[PBEsol] tetragonal NpSi₃ (P4/mmm): volume = 15.6 A^3/atom
[PBEsol] monoclinic CsAlS₂ (C2/c): harmonic mean of the directional hole effective masses = 1.823 m_e, polycrystalline shear modulus in the Voigt-Reuss-Hill approximation = 8.55 GPa, isotropic Young's modulus in the Voigt–Reuss–Hill (VRH) scheme = 21.94 GPa, Poisson's ratio (Hill) = 0.284, polycrystalline longitudinal sound velocity = 3.025 km/s
[HSE12s] hexagonal ZrFe₆Ge₄Si₂ (P6/mmm): total magnetic moment per atom = 0.00 μB/atom
[HSEsol+SOC] monoclinic Mo₄WAl (C2/m), (001) in-plane biaxial strain of +1%: calculated VBM–CBM gap = 0.00 eV
[MACE-MPA-0 (machine-learned potential)] cubic Cs₂RbCrF₆ (Fm3̄m): polycrystalline longitudinal sound velocity = 3.428 km/s, polycrystalline shear wave velocity = 1.797 km/s, Debye characteristic temperature from elastic data = 217.0 K
[r2SCAN] monoclinic AlGaO₃ (C2/c), (001) in-plane biaxial strain of -1.6%: harmonic mean of the directional hole effective masses = 1.964 m_e, energy relative to the unstrained structure = 6.131 meV/atom, mean in-plane stress σ∥ (positive = tensile) = -6.153 GPa
[PET-OMat-S (machine-learned potential)] Be3Zn3S4Te2 (P3m1), -1.5% biaxial strain in the (0001) plane: volume = 19.6 A^3/atom
[PBEsol] hexagonal AgFeO₂ (silver ferrite) (P6₃/mmc), spin spiral with a rotation angle of 90°: calculated VBM–CBM gap = 0.00 eV; vs expt.: AgFeO2 (3-layer polytype, R-3m): optical gap = 1.82 eV (powder, diffuse reflectance)
[HSE06] tetragonal Cs₂UO₄ (cesium uranate) (I4/mmm), (001) in-plane biaxial strain of +1.5% (remark: doubtful: the k-points may have missed a band edge, or a crossing of bands): calculated VBM–CBM gap = 3.76 eV
[AM05] tetragonal Ir₂Si (I4/mmm), at the lattice parameters of Pt₂Si: DOS near EF (about ±0.2 eV) = 0.848 states/eV per atom, Fermi velocity averaged over the Fermi surface = 6.343 10⁵ m/s
[LDA (VWN)] tetragonal UPd₂Ge₂ (I4/mmm) (remark: not the ground state): DOS near EF (about ±0.2 eV) = 1.997 states/eV per atom, near-EF spin polarization = 61.36 %, largest on-site spin moment = 1.892 μB; vs expt.: ordered moment = 1.97 μB (powder, for U, 4.2 K, neutron diffraction)
[PBEsol] cubic SnHg₃S₄ (P4̄3m), (001) in-plane biaxial strain of +2%: energy relative to the unstrained structure = 2.120 meV/atom, mean in-plane stress σ∥ (positive = tensile) = 0.627 GPa
[MS2] rhombohedral Zr₂AuAl₃ (R3̄m): power reflection coefficient at 589 nm = 52.19 %, n(589 nm) = 3.329, optical constant k at λ = 589 nm = 3.019, n(193 nm) = 1.211, optical constant k at λ = 193 nm = 2.587
[MACE-MPA-0 (machine-learned potential)] rhombohedral KGdSSe (R3m): C44 = 19.73 GPa, Poisson's ratio (Hill) = 0.232, polycrystalline longitudinal sound velocity = 3.828 km/s, polycrystalline shear wave velocity = 2.262 km/s, Debye characteristic temperature from elastic data = 244.2 K
[PBEsol] monoclinic RuCu₄Al₅ (C2/m) (remark: without LO-TO splitting): highest phonon wavenumber at q = 0 (without LO–TO splitting) = 376 cm-1
[r2SCAN] hexagonal VCrCo₆ (P6̄m2): C33 = 561.7 GPa, C44 = 126.5 GPa, Poisson's ratio (Hill) = 0.273, polycrystalline longitudinal sound velocity = 7.311 km/s, polycrystalline shear wave velocity = 4.088 km/s, Debye characteristic temperature from elastic data = 622.3 K
[PBEsol+SOC] cubic TiAg (Pm3̄m), at the lattice parameters of TiRu: DOS near EF (about ±0.2 eV) = 1.228 states/eV per atom, largest on-site spin moment = 0.506 μB, maximum magnitude of the site-projected orbital moment = 0.003 μB
[r2SCAN] cubic Nb₃Ru (Pm3̄n), ε_[111] = -1%, uniaxial: DOS near EF (about ±0.2 eV) = 0.667 states/eV per atom, energy relative to the unstrained structure = 0.859 meV/atom, axial stress under uniaxial loading (tensile positive) = -1.615 GPa
[LDA] C10H15N3O8 (P1): electron effective mass m* = 4.07 m_e
[rVV10] orthorhombic ZrNb₂WSe₈ (Pmm2), at the lattice parameters of VNb₂WSe₈: calculated VBM–CBM gap = 0.00 eV
[PET-OMat-S (machine-learned potential)] trigonal Co₇Al₂ (P3̄m1): bulk modulus = 178 GPa
[PBEsol] tetragonal Li₂CN₂ (lithium cyanamide) (I4/mmm), (001) in-plane biaxial strain of +0.5%: volume = 11.7 A^3/atom; vs expt.: unstrained Li2CN2 (I4/mmm): volume = 11.78 Å³/atom (diffraction)
[r2SCAN] tetragonal Na₃CrO₈ (I4̄2m): harmonic mean of the directional hole effective masses = 3.153 m_e, largest on-site spin moment = 1.293 μB
[PET-OMat-S (machine-learned potential)] orthorhombic HfWB₂ (Amm2): bulk modulus = 256 GPa